- potassium cobalt fluoride (KCoF3) [P4/mmm]: LDA average DOS within approximately ±0.4 eV of the Fermi level 0.711 states/eV per atom, largest local magnetic moment (spin contribution) 2.559 μ_B [experimental value: ordered moment = 3.33 μB (powder, for Co, neutron diffraction)]